Calculated properties

Within LDA, the (11-20) surface of trigonal ordered Sn0.25Si0.25Ge0.5 (P3m1, trigonal) (6.1 Å layer with hydrogen surface passivation) is found to have a centre-to-centre vertical distance between the film's highest and lowest atoms other than hydrogen of 4.169 Å and a smallest separation between two non-hydrogen atoms of 2.389 Å.
Within PBEsol, cubic La3BiAl4O12 (Im-3m, cubic) (remark: doubtful) is found to have an orientationally averaged effective hole mass (harmonic average) of 1.482 m₀.
Within PBEsol, orthorhombic Cd2SnO4 (Pbam, orthorhombic) is found to have a cell volume per atom of 12.6 Å3/atom. In experiments on it, the volume is 12.51 Å³/atom (diffraction).
monoclinic BaZnOSe (Pm, monoclinic) was studied in PW91 (remark: doubtful), where its orientationally averaged effective hole mass (harmonic average) equals 0.677 m₀.